Within r2SCAN+rVV10, indium arsenate [P2$_1$/c] is found to have a G of 31 GPa and a Young modulus of 78 GPa.
Within the study of doping limits (r2SCAN, against HSE06's band edges), jeppeite (K2Ti6O13) [C2/m] is found to have an E$_F$ − E$_V$ at the p-type doping limit of 1.70 eV and an E$_C$ − E$_F$ at the n-type doping limit of -0.26 eV.
Ga$_4$Mg$_3$Pt$_{17}$ [P422] was studied in r2SCAN meta-GGA, where its ΔH$_f$ equals -0.58 eV per atom.
Within r2SCAN meta-GGA, Tl4MoO5 [P213] is found to have a V/N of 25.1 Å3/atom.
Within r2SCAN meta-GGA, KScF4 [Cmcm] is found to have a V/N of 16.8 Å3/atom. Experimentally, KScF4 (C2/m) has a volume of 16.71 Å³/atom (293 K, diffraction).
Within r2SCAN+rVV10, LiNbSeS [R3m] is found to have an incompressibility of 79 GPa.
FePd$_3$ [P4/mmm] was studied in r2SCAN meta-GGA, where its G equals 63 GPa and its Young modulus equals 168 GPa.
Within HSE06+D3, Cs$_2$GeMgSe$_2$Te$_2$ [P-42$_1$m] is found to have a ΔH$_f$ of -0.98 eV per atom.
Cu$_2$O$_2$Sr [C2/m] was studied in r2SCAN meta-GGA, where its mass density equals 4.94 g/cm3, its E$_{hull}$ (compound itself excluded from the hull) equals 102 meV per atom and its cohesive energy E$_c$ equals 4.50 eV per atom. Experimentally, Cu2O2Sr (I41/amd) has a density of 5.54 g/cm³ (single crystal, X-ray density, X-ray diffraction).
Within HSE06 hybrid DFT, B$_2$BaGeO$_6$ [I4/m] is found to have a calculated E$_g$ of 6.11 eV.
Within r2SCAN+rVV10, BeF$_4$Sn [P3] is found to have a net spin moment of 0.00 μ_B/atom.
Within the study of a defect (r2SCAN, along one configuration coordinate), Co$_{\mathrm{Ni}}$ in AlKNi$_2$O$_6$ [Cmcm] is found to have a room-temperature spectral width of the acceptor emission of 0.13 eV.
B$_5$MgNaTbZr$_2$ [P-3m1] was studied in r2SCAN+rVV10, where its weighted surface energy of the Wulff shape equals 0.87 J/m², its percentage of total facet area from the dominant form in the equilibrium morphology equals 69 %, its flatness of the Wulff construction equals 4.45, its elongation ratio of the Wulff shape equals 1 and its energy of formation of a 5 nm nanocrystal equals -0.577 eV per atom.
Within r2SCAN meta-GGA, AlB$_2$Co$_2$ [C2/m] is found to have a mass density of 6.35 g/cm3, an E$_{hull}$ (compound itself excluded from the hull) of 55 meV per atom, a cohesive energy E$_c$ of 5.36 eV per atom and a density of states at the Fermi level of 0.25 per eV per atom.
Within r2SCAN+rVV10, tin monoselenide [Cmmm] is found to have a ΔH$_f$ of -0.39 eV per atom. Experiment gives SnSe (Pnma) a formation enthalpy of -91 kJ/mol (298 K, thermochemical tables).
a (210)-oriented rhodium aluminide surface [P2$_1$3] was studied in r2SCAN meta-GGA, where its workfunction equals 4.68 eV.
La$_{23}$CmCu$_{23}$AuBi$_{32}$ [P1] was studied in r2SCAN+rVV10 (remark: the magnetic order is undecided), where its largest atom-resolved magnetic moment equals 6.85 Bohr magnetons, its spontaneous magnetization equals 0.04 T and its min(E$_{non}$-FM) − E$_{FM}$ equals 0.0 meV per magnetic atom.
N$_{24}$NaSi$_{12}$TiW$_5$ [Pm] was studied in r2SCAN+rVV10, where its ΔH$_f$ equals -1.18 eV per atom.
Within HSE06 hybrid DFT, AgAsOTh [P4/nmm] is found to have a calculated E$_g$ of 0.41 eV.
Sr4MgTe5 [R-3m] was studied in r2SCAN+rVV10, where its V/N equals 34.7 Å3/atom.
Within DD-r2SCANH with spin-orbit coupling, Al3NbO4(PO4)2 [C2] is found to have a calculated E$_g$ of 9.53 eV.
Within r2SCAN+rVV10, B$_2$CsIr$_2$ [I4/mmm] is found to have a ΔH$_f$ of 0.29 eV per atom.
Within r2SCAN+rVV10, CuAlS2 [P3m1] is found to have a net spin moment of 0.00 μ_B/atom.
Within HSE06 hybrid DFT, Mg$_3$Sr$_4$ [I4/mmm] is found to have a calculated E$_g$ of 0.00 eV.